First-principles data

HfSn<sub>2</sub>O<sub>6</sub> (No. 58)
functional: r²SCAN
K<sub>0</sub>: 214 GPa

Ca<sub>3</sub>WO<sub>6</sub> (tricalcium tungstate) (No. 14)
functional: G0W0 from r2SCAN
calculated G₀W₀ gap: 5.31 eV
expt.: band gap 3.6 eV (powder, diffuse reflectance)